DFT results

Compound & Symmetry & Case & Functional & Remark & Result & experiment \\
\hline
SrHfAu2 & P4/mmm & on the lattice of SrHfPd2 & DFT (r2SCAN) & doubtful & mean Fermi speed 4.242 10⁵ m/s & - \\
α-SnS & Pnma & +1% biaxial strain in the (100) plane & DFT-PBEsol & doubtful: it relaxed to a cell whose proportions differ from the given one's by over 8% & lowest zone-centre optic mode frequency (negative when imaginary) 39.68 cm-1; orientation-averaged phonon thermal conductivity at room temperature 1.907 W/m-K; direction-averaged lattice contribution to the thermal conductivity at room temperature with every element isotopically pure 1.938 W/m-K & unstrained SnS (Pnma): thermal conductivity 2.42 W/(m K) (single crystal, 300 K, light flash and DSC) \\
Sn3GeC2Pb2 & R3m & - & DFT-PBEsol & - & calculated bandgap 0.00 eV & - \\
SrGeF6 & Fm-3m & - & DFT (r2SCAN) & - & atomic volume 18.6 Å^3/atom & - \\